At the r²SCAN level, HoNiZnSi2 (space group P4/nmm) (remark: 4f levels left out) shows a theoretical bandgap of 0.0 eV. According to DD-r2SCANH with spin-orbit coupling, orthorhombic CsMgAlF6 (space group Imma) has a theoretical bandgap of 13.2 eV. According to HSE06+D3, hexagonal WSe2 (space group P63/mmc) has a theoretical bandgap of 1.2 eV. When it is measured, the band gap is 1.2 eV (2H, bulk, indirect). According to HSE, 1T'''-MoS2 (space group P31m) has a theoretical bandgap of 1.0 eV. According to HSE, Zn2SiO4-II has a theoretical bandgap of 4.7 eV. Experimentally, Zn2SiO4 (willemite, R-3) has a band gap of 5.4 eV. At the HSE level, orthorhombic Be6PdPtTe8 (space group Pmm2) shows a theoretical bandgap of 0.7 eV. According to HSE, rhombohedral NaLiBrCl (space group R3m) has a theoretical bandgap of 5.8 eV. At the HSE06+D3 level, monoclinic HfSe3 (space group P21/m) shows a theoretical bandgap of 0.6 eV. When it is measured, the optical gap is 1.02 eV (ZrSe3 type, diffuse reflectance spectroscopy). At the HSE level, orthorhombic Zn3Al2As4 (space group Amm2) shows a theoretical bandgap of 0.0 eV. At the HSE level, Lu2Si2O7 (space group C2/m) shows a theoretical bandgap of 6.5 eV. Measurements on Lu2Si2O7 (C2/m) find an optical gap of 7.15 eV (10 K, exciton peak in synchrotron VUV luminescence excitation). At the r²SCAN level, rhombohedral HfSnO3 (space group R-3) shows a theoretical bandgap of 2.8 eV. At the HSE level, tetragonal SrSe3 (space group P-421m) shows a theoretical bandgap of 2.0 eV. At the HSE level, InGa2As3 (space group I-4m2) shows a theoretical bandgap of 0.9 eV. According to r2SCAN+rVV10, rhombohedral ordered Cs0.75Li0.25F (space group R-3c) has a theoretical bandgap of 5.9 eV. According to HSE, orthorhombic PbSn2TeSe2 (space group Pnma) has a theoretical bandgap of 0.9 eV. At the HSE level, monoclinic CuAl2Si2As5 (space group C2) shows a theoretical bandgap of 1.0 eV. At the HSE level, tetragonal PdPt3Se4 (space group P42/m) shows a theoretical bandgap of 0.9 eV. According to r2SCAN+U, monoclinic CuBeF4 (space group C2/c) has a theoretical bandgap of 3.4 eV. According to TASK, tetragonal LiAl2AsSe2 (space group I-4m2) has a theoretical bandgap of 3.3 eV. At the HSE level, orthorhombic Ge9Te (space group Cmc21) shows a theoretical bandgap of 0.7 eV. At the revTPSS level, InO (space group I4/mmm) shows a theoretical bandgap of 0.6 eV. At the HSE level, cubic Tl3VSe4 (space group I-43m) shows a theoretical bandgap of 2.4 eV. At the r2SCAN+rVV10 level, rhombohedral Hf(TeO3)2 (space group R-3) shows a theoretical bandgap of 3.6 eV. At the r2SCAN+rVV10 level, trigonal K2Hg3Cd3Po4Te3 (space group P3) (remark: without spin-orbit coupling) shows a theoretical bandgap of 0.5 eV.